First-principles data

* MnNiCu2 [I4/mmm]: r2SCAN+SOC Mn orbital magnetic moment (spin quantization axis along c) 0.017 Bohr magnetons, Ni orbital magnetic moment (spin quantization axis along c) 0.035 Bohr magnetons, orbital moment of Mn for a-axis magnetisation 0.013 Bohr magnetons
* Mg<sub>3</sub>HfTi<sub>2</sub>N<sub>6</sub> [C2/m]: GW (G0W0 from r2SCAN) computed minimum direct band gap 2.32 eV, computed electronic band gap E<sub>g</sub> with SOC included 1.46 eV, computed smallest same-k valence-to-conduction gap with SOC 2.32 eV
* PdAu<sub>2</sub>Zn<sub>6</sub> [C2/m]: r²SCAN abs(C<sub>Q</sub>) for Au 126 MHz, highest nuclear quadrupole resonance frequency of gold 64.0 MHz
* Sr<sub>2</sub>PtAu [Amm2]: r²SCAN Pt-site V<sub>zz</sub> 11.4 ×10²¹ V/m², EFG asymmetry parameter η at the Pt site 0.54, Au-site V<sub>zz</sub> 17.6 ×10²¹ V/m², EFG asymmetry parameter η at the Au site 0.59, abs(C<sub>Q</sub>) for Au 233 MHz, highest nuclear quadrupole resonance frequency of gold 123 MHz
* Sm<sub>9</sub>Ga<sub>4</sub> [I4/m]: r²SCAN energy above the hull (EAH) 5 meV/atom
* Bi<sub>2</sub>TeS<sub>2</sub> [R3m], tellurium vacancy: DD-RSH-CAM (remark: further charges may be stable) (+2/0) charge transition level above the VBM 0.82 eV, (+2/0) charge transition level below the CBM 0.26 eV
* Sn<sub>2</sub>O(CN<sub>2</sub>) [Pccn], substitutional fluorine impurity at the oxygen site: r2SCAN with HSE06 band edges (+1/-1) charge transition level below the CBM 0.18 eV
* BaYPt2 [P4/mmm]: r²SCAN Pt-site V<sub>zz</sub> -3.81 ×10²¹ V/m², EFG asymmetry parameter η at the Pt site 0.00
* Co2PdPt2 [C2/m]: r2SCAN+SOC orbital magnetic moment of cobalt with spins along the b axis 0.085 Bohr magnetons, orbital magnetic moment of palladium with spins along the b axis 0.007 Bohr magnetons, orbital magnetic moment of platinum with spins along the b axis 0.104 Bohr magnetons, Co orbital moment for magnetization along [401] 0.074 Bohr magnetons, Pd orbital moment for magnetization along [401] -0.010 Bohr magnetons, Pt orbital moment for magnetization along [401] 0.114 Bohr magnetons
* ZnPdF6 [R-3], F vacancy: HSE06 (0/-1) charge transition level above the VBM 3.50 eV, (0/-1) charge transition level below the CBM 0.36 eV
* Ti<sub>3</sub>MoIr<sub>2</sub> [P4/mmm], 193Ir Mössbauer spectrum: r²SCAN iridium quadrupole splitting Δ -3.01 mm/s, Ir-site V<sub>zz</sub> -19.5 ×10²¹ V/m², EFG asymmetry parameter η at the Ir site 0.00
* SrCa<sub>5</sub> [Cm]: r²SCAN free-carrier plasma frequency 1.16 eV, square root of the mean-square Fermi velocity 2.76 ×10⁵ m/s, ρλ 113 ×10⁻¹⁶ Ω m², lowest Drude plasma frequency 1.12 eV, largest principal plasma frequency 1.20 eV, ρ<sub>0λ</sub> along the best axis 103 ×10⁻¹⁶ Ω m²
* Ba<sub>3</sub>Ti<sub>2</sub>O<sub>7</sub> [Fmm2]: r²SCAN electron polaron mass 3.9 m_0
* Y<sub>3</sub>CuO<sub>6</sub> [P-1], interstitial yttrium, host decomposition products as atomic reservoirs: r2SCAN with HSE06 band edges (remark: further charges may be stable) formation energy at the VBM for charge state +3 -0.32 eV, formation energy at the VBM for charge state +2 0.36 eV, formation energy at the VBM for charge state +1 2.44 eV
* ZrSe<sub>2</sub> monolayer/Ag(100): r2SCAN+rVV10 sheet-induced vacuum level shift 0.792 eV
* BaIrO5 [P-1], 193Ir Mössbauer spectrum: r²SCAN iridium quadrupole splitting Δ 1.08 mm/s, Ir-site V<sub>zz</sub> 6.71 ×10²¹ V/m², EFG asymmetry parameter η at the Ir site 0.53
* VNi15Al4 [P4/mmm]: r2SCAN+SOC MAE density 0.072 MJ/m³, MCA energy 0.012 meV per magnetic atom
* VRhGe [P4/nmm]: r2SCAN+SOC orbital moment of V for a-axis magnetisation 0.001 Bohr magnetons
* Ba<sub>3</sub>B<sub>2</sub>N<sub>4</sub> [P2<sub>1</sub>2<sub>1</sub>2<sub>1</sub>], electrons: r2SCAN+SOC thermoelectric power at 300 K and a carrier density of 1e+21 cm⁻³ -25 μV K⁻¹
* Ca<sub>2</sub>MnN<sub>2</sub> [C2/m]: r2SCAN+SOC μ<sub>orb</sub> of Mn (spins ∥ [−0.07 0 1]) 0.005 Bohr magnetons
* β-NaFeO2-structured LiGaO<sub>2</sub>(100) with an Os(0001) overlayer: r2SCAN+rVV10 (remark: this method failed a lab check: a work of adhesion's change between two substrates) work of interfacial separation per unit area 1.62 J m-2, adhesion work (no more than twice the surface energy of the metal) 1.62 J m-2, contact angle 124 degrees
* LiYb<sub>2</sub>OsO<sub>6</sub> [P2<sub>1</sub>/c]: r²SCAN abs(C<sub>Q</sub>) for Os 96.2 MHz, highest nuclear quadrupole resonance frequency of osmium 52.0 MHz
* MgMnRuGa [F-43m]: r2SCAN+SOC Mn orbital moment for magnetization along [1 −1 1] 0.023 Bohr magnetons, Ru orbital moment for magnetization along [1 −1 1] -0.006 Bohr magnetons, Ga orbital moment for magnetization along [1 −1 1] -0.002 Bohr magnetons, Mn orbital moment for magnetization along [110] 0.025 Bohr magnetons, Ga orbital moment for magnetization along [110] 0.001 Bohr magnetons
* Ba<sub>3</sub>ScTe<sub>5</sub> [P6<sub>3</sub>/mcm], holes: HSE06+SOC thermoelectric power at 300 K and a carrier density of 1e+18 cm⁻³ 1 μV K⁻¹, thermoelectric power at 300 K and a carrier density of 1e+19 cm⁻³ 1 μV K⁻¹, thermoelectric power at 300 K and a carrier density of 1e+20 cm⁻³ 0 μV K⁻¹, thermoelectric power at 300 K and a carrier density of 1e+21 cm⁻³ -1 μV K⁻¹
* EuNi<sub>2</sub>Ge<sub>2</sub> [I4/mmm]: r2SCAN+U Néel temperature 16 K, T<sub>MF</sub> 27 K, Curie-Weiss temperature θ<sub>CW</sub> 8.8 K; vs lab value: Néel temperature = 30.8 K (for Eu, of the Eu moments, on a single crystal), Curie-Weiss temperature = -8 K
* SrYAgTe<sub>2</sub>S [Cmcm]: HSE06+SOC intrinsic conductivity per unit relaxation time (σ/τ) at T = 600 K 5.3e-06 ×10¹⁸ per Ω m s
* BaSr<sub>3</sub>F<sub>8</sub> [Pm-3m], substitutional vanadium impurity at the strontium site: r2SCAN with HSE06 band edges emission linewidth at 300 K for hole capture by the 0 charge state 0.86 eV
* beta-FeP<sub>4</sub>: r²SCAN electron polaron mass 0.97 m_0
* SrGa<sub>2</sub>As<sub>2</sub>O<sub>7</sub> [R32]: r²SCAN u<sub>rms</sub> of Sr along c at 298 K 0.100 angstrom, √⟨u_⊥c²⟩ of Sr at 298 K 0.107 angstrom, u<sub>rms</sub> of Ga along c at 298 K 0.106 angstrom, √⟨u_⊥c²⟩ of Ga at 298 K 0.090 angstrom, u<sub>rms</sub> of As along c at 298 K 0.104 angstrom, √⟨u_⊥c²⟩ of As at 298 K 0.096 angstrom
* InVO<sub>4</sub>-V, substitutional cobalt impurity at the indium site: r2SCAN with HSE06 band edges (remark: further charges may be stable) (+3/+2) charge transition level above the VBM 0.80 eV
* Ba<sub>2</sub>YPtO<sub>6</sub> [Fm-3m]: HSE06 computed band gap 0.34 eV
* Ca<sub>8</sub>IrSn<sub>2</sub> [C2/m], 193Ir Mössbauer spectrum: r²SCAN iridium quadrupole splitting Δ 1.09 mm/s, Ir-site V<sub>zz</sub> 6.53 ×10²¹ V/m², EFG asymmetry parameter η at the Ir site 0.72